Simulation summary

Compound & Symmetry & Case & Theory & Remark & Result & expt. \\
\hline
Cs2NaInCl6 & Fm-3m & - & GW (G0W0@PBE) & - & theoretical E_gap 5.73 eV & optical gap 4.9 eV (powder, UV-vis absorption) \\
Hg6SSe2Te3 & P3m1 & - & B3LYP & doubtful: the k-mesh, or the interpolation on it, may be too coarse & theoretical smallest valence-to-conduction band gap at the same k-point 0.444 eV & - \\
PtAgCuAl & No. 47 & -0.8% uniaxial strain along [010] & optB88-vdW & - & V/N 14.8 Å³ per atom & - \\
Mg₆ZnO₇ & No. 166 & - & PET-OMAD-S+D3(BJ) (machine-learned potential) & - & V/N 9.2 Å³ per atom & - \\
Sc₆TiTe₂ & No. 189 & - & MACE-MPA-0 (machine-learned potential) & - & bulk modulus B 53 GPa & - \\
cubic BaZrO3 & Pm-3m & at 9 GPa & rigid-ion Morse (force field) & without LO-TO splitting & maximum zone-center phonon frequency (no LO-TO splitting) 905 cm⁻¹ & BaZrO3 (cubic perovskite, Pm-3m) at ambient pressure: highest zone-centre phonon 520 cm⁻¹ (ceramic, IR spectroscopy) \\
Nd₂Co₁₇B₃ & No. 166 & - & DFT (PBE) & - & unit cell dimension a 8.703 Å; c-axis lattice parameter 12.25 Å & - \\
GeSnSSe & No. 123 & - & MACE-MPA-0 (machine-learned potential) & - & C44 13.25 GPa; Voigt-Reuss-Hill Poisson ratio ν_VRH 0.310; longitudinal wave velocity of the polycrystalline aggregate 4.225 km/s; v_t (polycrystal) 2.217 km/s; elastic Debye temperature θ_D 255.9 K & - \\
TiPdGe & No. 189 & -1% uniaxial strain along [11-20] & vdW-DF-cx & - & electronic DOS in a window of about ±0.2 eV centered on the Fermi energy 0.486 states/eV per atom & - \\
HfTi₄NbC₆ & No. 156 & - & optB88-vdW & - & ΔH_f -0.99 eV per atom & - \\
In₈N₇As & No. 8 & - & r2SCAN meta-GGA & - & ΔH_f -0.03 eV per atom & - \\
CaSrTi₂O₆ & No. 99 & - & DFT (PBE) & - & softest optical mode frequency at q = 0 (negative if unstable) 44.11 cm⁻¹; average high-frequency dielectric constant 5.713; mean long-wavelength refractive index 2.390; Δn (n_e − n_o) -0.137 & - \\
Sr₂HfRuO₆ & No. 123 & - & SevenNet-0 (machine-learned potential) & - & bulk modulus B 157 GPa & - \\
Zr2SSe3 & P3m1 & on the lattice of Mo2SSe3 & DFT-LDA & - & electronic DOS in a window of about ±0.2 eV centered on the Fermi energy 0.666 states/eV per atom & - \\
In₄P₃As & No. 8 & - & DFT (PBEsol) & without LO-TO splitting & maximum zone-center phonon frequency (no LO-TO splitting) 324 cm⁻¹ & - \\
ferrous bromide & - & sheet, +1% biaxial strain in its plane & DFT (PBEsol) & without LO-TO splitting & maximum zone-center phonon frequency (no LO-TO splitting) 233 cm⁻¹ & - \\
MnP-type nickel monosilicide & No. 62 & at 20 GPa & r2SCAN meta-GGA & - & softest optical mode frequency at q = 0 (negative if unstable) 182.7 cm⁻¹ & - \\
ZrNb₂ & No. 227 & - & DFT (PBEsol) & - & Voigt-Reuss-Hill Poisson ratio ν_VRH 0.406; longitudinal wave velocity of the polycrystalline aggregate 4.912 km/s; v_t (polycrystal) 1.953 km/s; elastic Debye temperature θ_D 244.7 K & - \\
HgZnCl₄ & - & sheet & DFT (PBE) & - & EA 4.98 eV & - \\
Sn₄Ge₃Si₅ & No. 8 & - & PET-OMAD-S (machine-learned potential) & - & shear modulus (VRH average) 24.99 GPa; VRH-averaged elastic modulus E 64.66 GPa; Voigt-Reuss-Hill Poisson ratio ν_VRH 0.294; empirically predicted hardness H_V 3.773 GPa; longitudinal wave velocity of the polycrystalline aggregate 4.508 km/s; v_t (polycrystal) 2.435 km/s & - \\
CoAuInBi & No. 31 & +4.5% shear strain between [001] and [010] & r2SCAN meta-GGA & - & electronic DOS in a window of about ±0.2 eV centered on the Fermi energy 0.548 states/eV per atom; energy relative to the unstrained structure 4.315 meV per atom; shear stress 1.512 GPa & - \\
gallium(III) phosphide & No. 166 & +1% biaxial strain in the (11-20) plane, other dimensions held & r2SCAN meta-GGA & - & energy relative to the unstrained structure 2.595 meV per atom; mean biaxial stress (tension positive) 1.996 GPa & - \\
TaNb7C8 & Fmm2 & - & DFT (PBEsol) & - & density 8.489 g cm⁻³; average nearest-neighbor distance 2.254 Å; unit cell dimension a 6.055 Å; b 11.43 Å; c-axis lattice parameter 10.49 Å; ⟨d⟩ from the C site to its 6 NNs 2.257 Å & - \\
rutile manganese difluoride & - & - & MACE-MPA-0 (machine-learned potential) & not the ground state & V/N 13.9 Å³ per atom & volume 13.11 Å³/atom (diffraction) \\
GeSi₂N₄ & No. 9 & - & DFT (PBE) & - & V/N 10.4 Å³ per atom & - \\
wurtzite cadmium(II) sulfide & - & - & r2SCAN meta-GGA & - & static relative permittivity 8.9 & static permittivity 8.9 (300 K) \\
Na2LiFe6F18 & P321 & - & r2SCAN meta-GGA & - & magnetic moment 0.07 μB/atom & - \\
1T-titanium diselenide & - & -3.6% biaxial strain in the (0001) plane & r2SCAN+rVV10 & - & electronic DOS in a window of about ±0.2 eV centered on the Fermi energy 0.257 states/eV per atom; mean magnitude of the group velocity on the Fermi surface 4.439 10⁵ m/s; energy relative to the unstrained structure 29.21 meV per atom; mean biaxial stress (tension positive) -5.677 GPa & - \\
Nowotny–Juza lithium zinc nitride & - & +1.6% biaxial strain in the (110) plane & CHGNet 0.3.0 (machine-learned potential) & - & energy relative to the unstrained structure 2.324 meV per atom; mean biaxial stress (tension positive) 2.172 GPa & - \\
V₃Sb₇ & No. 229 & - & revTPSS & - & electronic DOS in a window of about ±0.4 eV centered on the Fermi energy 0.846 states/eV per atom & - \\
InAlO3 & Cc & +3% uniaxial strain along [010], other dimensions held & revPBE & - & theoretical smallest valence-to-conduction band gap at the same k-point 2.271 eV & - \\
CoPt₂Si₆ & No. 139 & - & PW91 & - & electronic DOS in a window of about ±0.2 eV centered on the Fermi energy 0.173 states/eV per atom & - \\